DFT results

rhombohedral CrBr₃, ultrathin sheet, 1 layer by HSE06 => VBM depth below vacuum 7.51 eV
VCoSi in F-43m, no. 216, (110) surface plane, 15.3 Å film by r2SCAN (remark: doubtful: so small a gap may close between the k-points) => computed energy band gap 0.07 eV
chalcopyrite CuGaSe₂, (110) surface plane, 5.9 Å film by vdW-DF2 => conduction band minimum below the vacuum level 4.63 eV [measured: CuGaSe2 (I-42d): electron affinity = 4 eV]
zinc-blende HgSe in F-43m by PBEsol (remark: doubtful) => VRH shear modulus G 11.90 GPa, isotropic Young's modulus in the Voigt–Reuss–Hill (VRH) scheme 33.15 GPa, C11 58.71 GPa, C12 47.80 GPa, C44 19.92 GPa, VRH Poisson's ratio 0.393 [measured: shear modulus = 14.8 GPa (isotropic average of measured elastic constants), C11 = 59.5 GPa (single crystal, 298 K), C12 = 51.05 GPa (0 K, 10 MHz ultrasonic pulse-echo), C44 = 22.7 GPa (ultrasonic wave velocities), Poisson's ratio = 0.361 (isotropic average of measured elastic constants)]